DFT results

* H8PdPtSr2 (C2/m, #12): HSE12+SOC calculated smallest valence-to-conduction band gap at the same k-point 3.305 eV, directionally averaged hole effective mass (harmonic mean) 0.573 m_e
* Be6OS5 (P31m, #157), +1.6% biaxial (0001) strain at constant perpendicular cell length: HSE06 hybrid DFT calculated smallest valence-to-conduction band gap at the same k-point 4.963 eV
* NaPt2Se3 (R-3m): evGW0@r2SCAN calculated smallest valence-to-conduction band gap at the same k-point 1.575 eV
* Al3GaIn4Sb8 (P-4m2, #115): M08-HX calculated smallest valence-to-conduction band gap at the same k-point 3.156 eV
* Cs2H6InNa (Fm-3m, #225): MS-PBEl calculated smallest valence-to-conduction band gap at the same k-point 2.103 eV
* CdGeNa2S4 (I-4, #82): DD-RSH-CAM calculated smallest valence-to-conduction band gap at the same k-point 4.351 eV
* BeZnSe2 (R3m), +1% uniaxial strain along [0001]: DFT (PBEsol) calculated smallest valence-to-conduction band gap at the same k-point 2.155 eV
* As2B3Sb (Imm2, #44), +2.4% biaxial (010) strain at constant perpendicular cell length: r2SCANh calculated smallest valence-to-conduction band gap at the same k-point 2.070 eV
* Au2S (Pn-3m, #224), P = 4 GPa: r2SCAN meta-GGA calculated smallest valence-to-conduction band gap at the same k-point 2.233 eV
* CdMgSTe (R3m, #160): GW (G₀W₀@r2SCAN) calculated smallest valence-to-conduction band gap at the same k-point 1.959 eV
* rhombohedral perovskite GaLaO3, +1.2% uniaxial strain parallel to [1-100]: B1WC calculated smallest valence-to-conduction band gap at the same k-point 5.249 eV; vs lab value: unstrained GaLaO3 (orthorhombic perovskite, Pnma): band gap = 4.4 eV
* O6V2Zn (C2, #5), [010], [001] shear strain component = +5.4%: HSE06 hybrid DFT calculated smallest valence-to-conduction band gap at the same k-point 4.140 eV; vs lab value: unstrained O6V2Zn (C2/m): smallest direct gap = 2.6 eV (powder, diffuse reflectance)
* Sr3Sn2O7 (Cmmm): DD-r2SCANH calculated smallest valence-to-conduction band gap at the same k-point 5.164 eV
* CsRbHCl (R3m), +0.8% biaxial strain in the (0001) plane: LDA (VWN) calculated smallest valence-to-conduction band gap at the same k-point 3.156 eV
* HfO3Sr (Cmcm, #63), (001) biaxial strain, ε = +3%: HSE06 hybrid DFT calculated smallest valence-to-conduction band gap at the same k-point 4.712 eV; vs lab value: HfO3Sr (Pnma): band gap = 6.1 eV (film, spectroscopic ellipsometry)
* Ba2ZrTiN4 (P4mm), +2.4% biaxial strain in the (001) plane, other dimensions held: HSE06 hybrid DFT calculated smallest valence-to-conduction band gap at the same k-point 1.992 eV, elastic strain energy 17.31 meV atom⁻¹, direction-averaged in-plane stress σip (positive for tension) 6.459 GPa
* CdF6Si (R-3, #148): GW (G₀W₀@r2SCAN) calculated smallest valence-to-conduction band gap at the same k-point 9.691 eV
* Br3ClRb4 (Pm-3m, #221): WC calculated smallest valence-to-conduction band gap at the same k-point 4.328 eV
* B1 AlN, (001) biaxial strain, ε = +1%: vdW-DF3-opt1 calculated smallest valence-to-conduction band gap at the same k-point 5.363 eV; vs lab value: AlN (F-43m): smallest direct gap = 5.93 eV (film, spectroscopic ellipsometry)
* Cd3HgS2Te2 (P3m1, #156): r2SCAN meta-GGA (remark: doubtful: the gap is so narrow that the bands may be crossed or inverted) calculated smallest valence-to-conduction band gap at the same k-point 0.117 eV
* BeHgMg2S4 (R3m, #160): DFT-LDA calculated smallest valence-to-conduction band gap at the same k-point 1.233 eV
* Cd3Se2Te (P3m1, #156): HSE06 hybrid DFT calculated smallest valence-to-conduction band gap at the same k-point 0.959 eV
* Ge2MgS2Se (Immm, #71): DFT (PBEsol) calculated smallest valence-to-conduction band gap at the same k-point 0.824 eV
* C5Ge3Ti2 (R3m, #160), same cell size and shape as Ti2Si3C5: DFT (PBEsol) calculated smallest valence-to-conduction band gap at the same k-point 1.398 eV